Crystal & Space group & Case & Method & Remark & Result & lab value \\
\hline
WMo2N3 & C2/m & (001)-plane biaxial strain: +1% & PET-MAD-S 1.6 (machine-learned potential) & - & E(ε) − E(0) 3.181 meV atom⁻¹; mean in-plane stress σ∥ (positive = tensile) 4.942 GPa & - \\
Zn2PF & P-6m2 & - & DFT-LDA & - & heat of formation -0.91 eV/atom & - \\
NaY2FeO6 & R-3 & uniaxial strain ε = -1.5% along [0001] & r²SCAN & - & harmonic mean of the directional hole effective masses 0.939 m₀; max. atomic spin moment ms 2.587 μ_B; E(ε) − E(0) 1.523 meV atom⁻¹; σ_uniaxial (tensile > 0) -2.514 GPa & - \\
SnSi2 & P3m1 & - & rev-vdW-DF2 & doubtful: the gap is so narrow that the bands may be crossed or inverted & computed minimum direct band gap 0.071 eV & - \\
yttrium monoaluminate & R-3c & - & revPBE & - & heat of formation -3.08 eV/atom & YAlO3 (perovskite, Pnma): formation enthalpy -1813.4 kJ/mol, or -3.7589 eV/atom (298 K) \\
In3GaP4 & Amm2 & at the lattice parameters of In3GaAs4 & B3LYP & - & computed minimum direct band gap 1.161 eV & In0.75Ga0.25P (P63mc): band gap 1.6 eV (nanostructure, 10 K, photoluminescence assigned to band-to-band emission) \\
cubic SrRuO3 & Pm-3m & - & GGA-PBE & - & electronic density of states near the Fermi level (within about 0.2 eV) 0.420 states/eV per atom; electron spin polarization in an energy window around EF -7.52 %; max. atomic spin moment ms 1.396 μ_B & SrRuO3 (Pnma): ordered moment 1.4 μB (for Ru, neutron powder diffraction) \\
Sr2Fe2O5 & P4/mmm & ferromagnetic & GGA-PBEsol & - & electronic density of states near the Fermi level (within about 0.2 eV) 0.318 states/eV per atom; electron spin polarization in an energy window around EF -74.73 %; max. atomic spin moment ms 3.263 μ_B & Sr2Fe2O5 (Pnma): ordered moment 4.5 μB (for Fe, 77 K) \\
SrAg2ZrSn2 & R3m & - & AM05 & - & heat of formation -0.30 eV/atom & - \\
Zr5C2N3 & C2/m & - & PET-OMat-S (machine-learned potential) & - & lowest zone-center optical phonon frequency (negative if imaginary) 173.6 cm-1 & - \\
Mo3Fe3AlGe & Pm & (010)-plane biaxial strain: +2.4% & PET-OMat-S (machine-learned potential) & - & E(ε) − E(0) 15.25 meV atom⁻¹; mean in-plane stress σ∥ (positive = tensile) 6.927 GPa & - \\
Ti3Hf2C2N3 & Cm & - & GGA-PBE & - & computed Eg 0.00 eV & - \\
RhTe2 & Pnnm & - & GGA-PBE & - & average volume per atom 25.1 Å³ per atom & RhTe2 (Pa-3): volume 22.27 Å³/atom (diffraction) \\
PbCdSnTe4 & R3m & - & LAK & - & electronic density of states near the Fermi level (within about 0.2 eV) 0.480 states/eV per atom & - \\
SnGeSi6 & P1 & P1 order with 67% unlike pairs & PBE0@PBE & - & computed Eg 1.53 eV & - \\
Pt4GeSi3 & Pmc21 & - & GGA-PBEsol & - & heat of formation -0.67 eV/atom & - \\